Calculated properties

At the HSE level, SnZrO4 (Cmmm, orthorhombic) (temperature: 300) shows a HSE06 BTE lattice thermal conductivity κL in the best-conducting direction at 300 K of 41.21 W/mK, a κL,avg (300 K, isotopically pure, BTE, HSE06) of 31.33 W/mK, a Γ_4ph/Γ_total of heat-carrying modes (300 K, BTE, HSE06) of 3.4 %, a phonon mean free path at 50% cumulative lattice thermal conductivity at 300 K (BTE, HSE06) of 63.6 nm, a phonon thermal conductivity along a at 300 K from the BTE with HSE06 force constants of 24.50 W/mK and a bb component of the lattice thermal conductivity tensor at 300 K (BTE with HSE06 force constants) of 25.64 W/mK.
According to HSE, Al3SiCN3 (Pmn21) (temperature: 300) has a HSE06 BTE lattice thermal conductivity κL in the best-conducting direction at 300 K of 182.99 W/mK, a κL,avg (300 K, isotopically pure, BTE, HSE06) of 182.38 W/mK, a Γ_4ph/Γ_total of heat-carrying modes (300 K, BTE, HSE06) of 1.6 %, a phonon mean free path at 50% cumulative lattice thermal conductivity at 300 K (BTE, HSE06) of 283.1 nm, a phonon thermal conductivity along a at 300 K from the BTE with HSE06 force constants of 177.19 W/mK and a bb component of the lattice thermal conductivity tensor at 300 K (BTE with HSE06 force constants) of 181.58 W/mK.
According to HSE, AcOF (F-43m, cubic) (temperature: 300) has a HSE06 BTE lattice thermal conductivity κL in the best-conducting direction at 300 K of 9.97 W/mK, a κL,avg (300 K, isotopically pure, BTE, HSE06) of 9.97 W/mK, a Γ_4ph/Γ_total of heat-carrying modes (300 K, BTE, HSE06) of 6.2 %, a phonon mean free path at 50% cumulative lattice thermal conductivity at 300 K (BTE, HSE06) of 41.8 nm, a phonon thermal conductivity along a at 300 K from the BTE with HSE06 force constants of 9.97 W/mK and a bb component of the lattice thermal conductivity tensor at 300 K (BTE with HSE06 force constants) of 9.97 W/mK.
According to HSE, CuTbS2 (P21/c, monoclinic) has a HSE06 BTE lattice thermal conductivity κL in the best-conducting direction at 300 K of 2.15 W/mK.
According to HSE, β-Y2Si2O7 (C2/m) (temperature: 300) has a HSE06 BTE lattice thermal conductivity κL in the best-conducting direction at 300 K of 11.71 W/mK, a κL,avg (300 K, isotopically pure, BTE, HSE06) of 9.52 W/mK, a Γ_4ph/Γ_total of heat-carrying modes (300 K, BTE, HSE06) of 13.2 %, a phonon mean free path at 50% cumulative lattice thermal conductivity at 300 K (BTE, HSE06) of 47.9 nm, a phonon thermal conductivity along a at 300 K from the BTE with HSE06 force constants of 11.70 W/mK and a bb component of the lattice thermal conductivity tensor at 300 K (BTE with HSE06 force constants) of 7.24 W/mK. Experimentally, it has a thermal conductivity of 6.3 W/(m K) (polycrystal, 295 K, steady-state thermoreflectance).
According to HSE, Li2MgSc4Ge2Si6O24 (P-1) (temperature: 300) has a HSE06 BTE lattice thermal conductivity κL in the best-conducting direction at 300 K of 7.47 W/mK, a κL,avg (300 K, isotopically pure, BTE, HSE06) of 4.69 W/mK, a Γ_4ph/Γ_total of heat-carrying modes (300 K, BTE, HSE06) of 11.0 %, a phonon mean free path at 50% cumulative lattice thermal conductivity at 300 K (BTE, HSE06) of 29.0 nm, a phonon thermal conductivity along a at 300 K from the BTE with HSE06 force constants of 2.96 W/mK and a bb component of the lattice thermal conductivity tensor at 300 K (BTE with HSE06 force constants) of 3.96 W/mK.
At the HSE level, MgVO2 (R-3m) (temperature: 300) (remark: without scattering by spins) shows a HSE06 BTE lattice thermal conductivity κL in the best-conducting direction at 300 K of 38.09 W/mK, a κL,avg (300 K, isotopically pure, BTE, HSE06) of 36.61 W/mK, a phonon thermal conductivity along a at 300 K from the BTE with HSE06 force constants of 38.09 W/mK, a bb component of the lattice thermal conductivity tensor at 300 K (BTE with HSE06 force constants) of 38.09 W/mK and a κL along c at 300 K (HSE06, phonon BTE) of 28.67 W/mK.
According to HSE, Al2Zr2GeO12B2 (C2, monoclinic) (temperature: 300) has a HSE06 BTE lattice thermal conductivity κL in the best-conducting direction at 300 K of 9.75 W/mK, a κL,avg (300 K, isotopically pure, BTE, HSE06) of 9.09 W/mK, a Γ_4ph/Γ_total of heat-carrying modes (300 K, BTE, HSE06) of 2.2 %, a phonon mean free path at 50% cumulative lattice thermal conductivity at 300 K (BTE, HSE06) of 52.6 nm, a phonon thermal conductivity along a at 300 K from the BTE with HSE06 force constants of 8.98 W/mK and a bb component of the lattice thermal conductivity tensor at 300 K (BTE with HSE06 force constants) of 8.93 W/mK.
At the HSE level, Hf3V4O16 (P-1) (temperature: 300) shows a HSE06 BTE lattice thermal conductivity κL in the best-conducting direction at 300 K of 2.23 W/mK, a κL,avg (300 K, isotopically pure, BTE, HSE06) of 2.04 W/mK, a Γ_4ph/Γ_total of heat-carrying modes (300 K, BTE, HSE06) of 5.8 %, a phonon mean free path at 50% cumulative lattice thermal conductivity at 300 K (BTE, HSE06) of 16.1 nm, a phonon thermal conductivity along a at 300 K from the BTE with HSE06 force constants of 2.08 W/mK and a bb component of the lattice thermal conductivity tensor at 300 K (BTE with HSE06 force constants) of 1.85 W/mK.
According to HSE, CuTlO (P21/c, monoclinic) (temperature: 300) has a HSE06 BTE lattice thermal conductivity κL in the best-conducting direction at 300 K of 0.32 W/mK, a κL,avg (300 K, isotopically pure, BTE, HSE06) of 0.29 W/mK, a Γ_4ph/Γ_total of heat-carrying modes (300 K, BTE, HSE06) of 28.9 %, a phonon mean free path at 50% cumulative lattice thermal conductivity at 300 K (BTE, HSE06) of 3.0 nm, a phonon thermal conductivity along a at 300 K from the BTE with HSE06 force constants of 0.32 W/mK and a bb component of the lattice thermal conductivity tensor at 300 K (BTE with HSE06 force constants) of 0.28 W/mK.
According to HSE, BeSiO3 (Ibam, orthorhombic) (temperature: 300, grain: 20) has a HSE06 BTE lattice thermal conductivity κL in the best-conducting direction at 300 K of 37.20 W/mK, a κL,avg (300 K, isotopically pure, BTE, HSE06) of 31.21 W/mK, a Γ_4ph/Γ_total of heat-carrying modes (300 K, BTE, HSE06) of 9.5 %, a phonon mean free path at 50% cumulative lattice thermal conductivity at 300 K (BTE, HSE06) of 95.3 nm, a phonon thermal conductivity along a at 300 K from the BTE with HSE06 force constants of 37.20 W/mK and a bb component of the lattice thermal conductivity tensor at 300 K (BTE with HSE06 force constants) of 25.69 W/mK.
According to HSE, Bi4Mg5Ca (P-3m1, trigonal) (temperature: 300) has a HSE06 BTE lattice thermal conductivity κL in the best-conducting direction at 300 K of 1.27 W/mK, a κL,avg (300 K, isotopically pure, BTE, HSE06) of 1.24 W/mK, a Γ_4ph/Γ_total of heat-carrying modes (300 K, BTE, HSE06) of 15.0 %, a phonon mean free path at 50% cumulative lattice thermal conductivity at 300 K (BTE, HSE06) of 10.8 nm, a phonon thermal conductivity along a at 300 K from the BTE with HSE06 force constants of 1.21 W/mK and a bb component of the lattice thermal conductivity tensor at 300 K (BTE with HSE06 force constants) of 1.21 W/mK.
According to HSE, V6Th4SrO24 (C2, monoclinic) (temperature: 300) has a HSE06 BTE lattice thermal conductivity κL in the best-conducting direction at 300 K of 2.81 W/mK, a κL,avg (300 K, isotopically pure, BTE, HSE06) of 2.25 W/mK, a Γ_4ph/Γ_total of heat-carrying modes (300 K, BTE, HSE06) of 4.3 %, a phonon mean free path at 50% cumulative lattice thermal conductivity at 300 K (BTE, HSE06) of 27.9 nm, a phonon thermal conductivity along a at 300 K from the BTE with HSE06 force constants of 2.80 W/mK and a bb component of the lattice thermal conductivity tensor at 300 K (BTE with HSE06 force constants) of 1.90 W/mK.
According to HSE, CuPdO2 (Pmna) (temperature: 300) (remark: without scattering by spins) has a HSE06 BTE lattice thermal conductivity κL in the best-conducting direction at 300 K of 78.32 W/mK, a κL,avg (300 K, isotopically pure, BTE, HSE06) of 79.72 W/mK, a phonon thermal conductivity along a at 300 K from the BTE with HSE06 force constants of 71.62 W/mK, a bb component of the lattice thermal conductivity tensor at 300 K (BTE with HSE06 force constants) of 73.66 W/mK and a κL along c at 300 K (HSE06, phonon BTE) of 78.32 W/mK.
According to HSE, InScO3 (R-3, rhombohedral) has a HSE06 BTE lattice thermal conductivity κL in the best-conducting direction at 300 K of 11.08 W/mK.
At the HSE level, NiGeO3 (R-3) (temperature: 300) (remark: without scattering by spins) shows a HSE06 BTE lattice thermal conductivity κL in the best-conducting direction at 300 K of 17.55 W/mK, a κL,avg (300 K, isotopically pure, BTE, HSE06) of 17.16 W/mK, a phonon thermal conductivity along a at 300 K from the BTE with HSE06 force constants of 17.55 W/mK, a bb component of the lattice thermal conductivity tensor at 300 K (BTE with HSE06 force constants) of 17.55 W/mK and a κL along c at 300 K (HSE06, phonon BTE) of 15.27 W/mK.
According to HSE, BaGe4O9 (P321, trigonal) (temperature: 300) has a HSE06 BTE lattice thermal conductivity κL in the best-conducting direction at 300 K of 5.89 W/mK, a κL,avg (300 K, isotopically pure, BTE, HSE06) of 3.33 W/mK, a Γ_4ph/Γ_total of heat-carrying modes (300 K, BTE, HSE06) of 9.6 %, a phonon mean free path at 50% cumulative lattice thermal conductivity at 300 K (BTE, HSE06) of 17.9 nm and a κL along c at 300 K (HSE06, phonon BTE) of 5.89 W/mK.
At the HSE level, ScAlO3 (R3c) (temperature: 300, grain: 20) shows a HSE06 BTE lattice thermal conductivity κL in the best-conducting direction at 300 K of 15.45 W/mK, a κL,avg (300 K, isotopically pure, BTE, HSE06) of 15.28 W/mK, a Γ_4ph/Γ_total of heat-carrying modes (300 K, BTE, HSE06) of 2.4 %, a phonon mean free path at 50% cumulative lattice thermal conductivity at 300 K (BTE, HSE06) of 57.9 nm, a phonon thermal conductivity along a at 300 K from the BTE with HSE06 force constants of 15.45 W/mK and a bb component of the lattice thermal conductivity tensor at 300 K (BTE with HSE06 force constants) of 15.45 W/mK.
According to HSE, WBe3N4 (P-43m, cubic) (temperature: 300, grain: 20) has a HSE06 BTE lattice thermal conductivity κL in the best-conducting direction at 300 K of 57.46 W/mK, a κL,avg (300 K, isotopically pure, BTE, HSE06) of 58.98 W/mK, a Γ_4ph/Γ_total of heat-carrying modes (300 K, BTE, HSE06) of 3.0 %, a phonon mean free path at 50% cumulative lattice thermal conductivity at 300 K (BTE, HSE06) of 160.6 nm, a phonon thermal conductivity along a at 300 K from the BTE with HSE06 force constants of 57.46 W/mK and a bb component of the lattice thermal conductivity tensor at 300 K (BTE with HSE06 force constants) of 57.46 W/mK.
At the HSE level, TaCrO4 (P2/m, monoclinic) (temperature: 300) (remark: without scattering by spins) shows a HSE06 BTE lattice thermal conductivity κL in the best-conducting direction at 300 K of 33.93 W/mK, a κL,avg (300 K, isotopically pure, BTE, HSE06) of 16.66 W/mK, a phonon thermal conductivity along a at 300 K from the BTE with HSE06 force constants of 8.20 W/mK, a bb component of the lattice thermal conductivity tensor at 300 K (BTE with HSE06 force constants) of 33.93 W/mK and a κL along c at 300 K (HSE06, phonon BTE) of 7.71 W/mK.
At the HSE level, Al4BeS7 (Cc, monoclinic) shows a HSE06 BTE lattice thermal conductivity κL in the best-conducting direction at 300 K of 11.38 W/mK.
According to HSE, Al6Tl4Na4Si6O24BrF (P23, cubic) (temperature: 300) has a HSE06 BTE lattice thermal conductivity κL in the best-conducting direction at 300 K of 1.18 W/mK, a κL,avg (300 K, isotopically pure, BTE, HSE06) of 1.19 W/mK, a Γ_4ph/Γ_total of heat-carrying modes (300 K, BTE, HSE06) of 15.1 %, a phonon mean free path at 50% cumulative lattice thermal conductivity at 300 K (BTE, HSE06) of 2.0 nm, a phonon thermal conductivity along a at 300 K from the BTE with HSE06 force constants of 1.18 W/mK and a bb component of the lattice thermal conductivity tensor at 300 K (BTE with HSE06 force constants) of 1.18 W/mK.
At the HSE level, Cd2CuTlSb2Se4S2 (I-42m, tetragonal) (temperature: 300) shows a HSE06 BTE lattice thermal conductivity κL in the best-conducting direction at 300 K of 0.31 W/mK, a κL,avg (300 K, isotopically pure, BTE, HSE06) of 0.28 W/mK, a Γ_4ph/Γ_total of heat-carrying modes (300 K, BTE, HSE06) of 27.9 %, a phonon mean free path at 50% cumulative lattice thermal conductivity at 300 K (BTE, HSE06) of 1.7 nm, a phonon thermal conductivity along a at 300 K from the BTE with HSE06 force constants of 0.27 W/mK and a bb component of the lattice thermal conductivity tensor at 300 K (BTE with HSE06 force constants) of 0.27 W/mK.
According to HSE, 3R-GaCuO2 (temperature: 300) has a HSE06 BTE lattice thermal conductivity κL in the best-conducting direction at 300 K of 44.38 W/mK, a κL,avg (300 K, isotopically pure, BTE, HSE06) of 31.46 W/mK, a Γ_4ph/Γ_total of heat-carrying modes (300 K, BTE, HSE06) of 9.1 %, a phonon mean free path at 50% cumulative lattice thermal conductivity at 300 K (BTE, HSE06) of 140.9 nm, a phonon thermal conductivity along a at 300 K from the BTE with HSE06 force constants of 24.20 W/mK and a bb component of the lattice thermal conductivity tensor at 300 K (BTE with HSE06 force constants) of 24.20 W/mK.
According to HSE, ZnMnS2 (I-42d) (temperature: 300) (remark: without scattering by spins) has a HSE06 BTE lattice thermal conductivity κL in the best-conducting direction at 300 K of 26.20 W/mK, a κL,avg (300 K, isotopically pure, BTE, HSE06) of 25.36 W/mK, a phonon thermal conductivity along a at 300 K from the BTE with HSE06 force constants of 23.28 W/mK, a bb component of the lattice thermal conductivity tensor at 300 K (BTE with HSE06 force constants) of 23.28 W/mK and a κL along c at 300 K (HSE06, phonon BTE) of 26.20 W/mK.
At the HSE level, AlCuSi2As4 (I-4, tetragonal) (temperature: 300) shows a HSE06 BTE lattice thermal conductivity κL in the best-conducting direction at 300 K of 30.35 W/mK, a κL,avg (300 K, isotopically pure, BTE, HSE06) of 29.52 W/mK, a Γ_4ph/Γ_total of heat-carrying modes (300 K, BTE, HSE06) of 11.3 %, a phonon mean free path at 50% cumulative lattice thermal conductivity at 300 K (BTE, HSE06) of 383.7 nm, a phonon thermal conductivity along a at 300 K from the BTE with HSE06 force constants of 30.35 W/mK and a bb component of the lattice thermal conductivity tensor at 300 K (BTE with HSE06 force constants) of 30.35 W/mK.
At the HSE level, ordered CaTa0.5Nb0.5O2F (Pma2, orthorhombic) (temperature: 300) shows a HSE06 BTE lattice thermal conductivity κL in the best-conducting direction at 300 K of 15.13 W/mK, a κL,avg (300 K, isotopically pure, BTE, HSE06) of 10.77 W/mK, a Γ_4ph/Γ_total of heat-carrying modes (300 K, BTE, HSE06) of 8.5 %, a phonon mean free path at 50% cumulative lattice thermal conductivity at 300 K (BTE, HSE06) of 28.0 nm, a phonon thermal conductivity along a at 300 K from the BTE with HSE06 force constants of 13.81 W/mK and a bb component of the lattice thermal conductivity tensor at 300 K (BTE with HSE06 force constants) of 2.64 W/mK.
According to HSE, CuLi2Sb (F-43m, cubic) (temperature: 300) has a HSE06 BTE lattice thermal conductivity κL in the best-conducting direction at 300 K of 3.52 W/mK, a κL,avg (300 K, isotopically pure, BTE, HSE06) of 3.56 W/mK, a Γ_4ph/Γ_total of heat-carrying phonons (HSE06, 300 K) of 27 %, a phonon mean free path at 50% cumulative lattice thermal conductivity at 300 K (BTE, HSE06) of 10.2 nm, a phonon thermal conductivity along a at 300 K from the BTE with HSE06 force constants of 3.52 W/mK and a bb component of the lattice thermal conductivity tensor at 300 K (BTE with HSE06 force constants) of 3.52 W/mK.
According to HSE, PoTe3O12 (R-3, rhombohedral) (temperature: 300) has a HSE06 BTE lattice thermal conductivity κL in the best-conducting direction at 300 K of 44.05 W/mK, a κL,avg (300 K, isotopically pure, BTE, HSE06) of 36.26 W/mK, a Γ_4ph/Γ_total of heat-carrying modes (300 K, BTE, HSE06) of 2.0 %, a phonon mean free path at 50% cumulative lattice thermal conductivity at 300 K (BTE, HSE06) of 116.7 nm, a phonon thermal conductivity along a at 300 K from the BTE with HSE06 force constants of 31.62 W/mK and a bb component of the lattice thermal conductivity tensor at 300 K (BTE with HSE06 force constants) of 31.62 W/mK.
According to HSE, weberite-type TaY3O7 (C2221, orthorhombic) (temperature: 300) has a HSE06 BTE lattice thermal conductivity κL in the best-conducting direction at 300 K of 4.01 W/mK, a κL,avg (300 K, isotopically pure, BTE, HSE06) of 3.02 W/mK, a Γ_4ph/Γ_total of heat-carrying modes (300 K, BTE, HSE06) of 10.0 %, a phonon mean free path at 50% cumulative lattice thermal conductivity at 300 K (BTE, HSE06) of 26.4 nm, a phonon thermal conductivity along a at 300 K from the BTE with HSE06 force constants of 2.61 W/mK and a bb component of the lattice thermal conductivity tensor at 300 K (BTE with HSE06 force constants) of 2.44 W/mK.
According to HSE, LaCeCuO4 (P3m1) (temperature: 300, grain: 50) has a HSE06 BTE lattice thermal conductivity κL in the best-conducting direction at 300 K of 5.43 W/mK, a κL,avg (300 K, isotopically pure, BTE, HSE06) of 5.33 W/mK, a Γ_4ph/Γ_total of heat-carrying modes (300 K, BTE, HSE06) of 5.5 %, a phonon mean free path at 50% cumulative lattice thermal conductivity at 300 K (BTE, HSE06) of 45.0 nm, a phonon thermal conductivity along a at 300 K from the BTE with HSE06 force constants of 5.43 W/mK and a bb component of the lattice thermal conductivity tensor at 300 K (BTE with HSE06 force constants) of 5.43 W/mK.
At the HSE level, baddeleyite-type ScOF (temperature: 300) shows a HSE06 BTE lattice thermal conductivity κL in the best-conducting direction at 300 K of 8.65 W/mK, a κL,avg (300 K, isotopically pure, BTE, HSE06) of 7.21 W/mK, a Γ_4ph/Γ_total of heat-carrying modes (300 K, BTE, HSE06) of 8.1 %, a phonon mean free path at 50% cumulative lattice thermal conductivity at 300 K (BTE, HSE06) of 8.4 nm, a phonon thermal conductivity along a at 300 K from the BTE with HSE06 force constants of 5.73 W/mK and a bb component of the lattice thermal conductivity tensor at 300 K (BTE with HSE06 force constants) of 7.26 W/mK.